Simulation summary

Formula; Space group; System; expt.; Method; Remark; Result
CdZn2Te3; P3m1, No. 156; (11-20)-oriented surface, thickness t = 4.3 Å; -; PBE+D3; -; valence band maximum below the vacuum level 5.31 eV
MgSiO3; C2/m, No. 12; -; "MgSiO3 (Pbca): Poisson's ratio 0.215 (295 K, Voigt-Reuss-Hill average of measured elastic constants); MgSiO3 (enstatite, Pbca): Debye temperature 734 K (298 K, from elastic constants); MgSiO3 (orthorhombic perovskite (Pbnm), Pnma): shear modulus 175 GPa (300 K, Brillouin light scattering); MgSiO3 (perovskite, Pnma): longitudinal speed of sound 11.1 km/s (298 K), transverse speed of sound 6.69 km/s (298 K); MgSiO3 (phase not stated): Young's modulus 90 GPa (ceramic)"; MACE-MPA-0 (machine-learned potential); -; "Hill shear modulus 80.50 GPa; VRH Young's modulus 198.5 GPa; ν_VRH 0.233; polycrystalline longitudinal elastic wave velocity vl 8.499 km s⁻¹; transverse elastic wave velocity in the polycrystal 5.016 km s⁻¹; Debye temperature from elastic wave velocities 757.5 K"
L10 FePt; P4/mmm; (110) surface, 9.5 Å film; -; MACE-MPA-0 (machine-learned potential); -; surface energy per unit area 2.05 J/m^2
t-ZrO2; -; -; ZrO2 (monoclinic, P21/c): formation enthalpy -261.5 kcal/mol, or -3.78 eV/atom (298 K); revTPSS; doubtful: it includes the strain energy of another functional's geometry; ΔHf -3.45 eV atom⁻¹
theta-Al2O3; -; -; volume 9.37 Å³/atom (diffraction); PBE; -; mean atomic volume 9.7 A^3/atom
BaNb2O6; P-31m, No. 162; -; -; r2SCAN; -; Debye temperature from elastic wave velocities 357.6 K
MnFeNi2; Pmmm, No. 47; -; -; LDA; not the ground state; magnetization M 1.15 μ_B/atom
BaMn2Sb2; I4/mmm, No. 139; Sr_Ba, substituted fraction x = 1/5; -; PBE; -; largest single-site spin moment (m_max) 3.635 μ_B